Calculated properties

Within M06-SX, trigonal Sn3Cd3Se5Te (P3m1) (in the unit cell of Sn3Ge3Se5Te) (remark: doubtful: so small a gap may close between the k-points) is found to have a calculated band gap of 0.05 eV.
Within r2SCAN, PbPtO4 (I41md) is found to have a calculated band gap of 0.61 eV.
rhombohedral TaSn2S6 (R-3) (+2.25% shear, axes [11-20] and [0001]) was studied in HSE06, where its calculated band gap equals 0.00 eV.
tetragonal CuPS3 (P42/mnm) was studied in r2SCAN, where its calculated band gap equals 1.42 eV. When it is measured, the band gap is 2.2 eV (298 K, UV-vis diffuse reflectance).
CaOsCoC2 (I-4m2) was studied in r2SCAN, where its calculated band gap equals 0.00 eV.
Within evGW@r2SCAN, orthorhombic InGaAlN3 (Pmm2) (Pmm2 ordering, 20% unlike pairs) is found to have a calculated band gap of 2.00 eV.
Within PBEsol+DMFT, Co2PtSnGe (Amm2) (at 6 GPa) is found to have a calculated band gap of 0.00 eV.
rhombohedral Ga5Al2As4Bi3 (R3m) was studied in HSE06, where its calculated band gap equals 0.00 eV.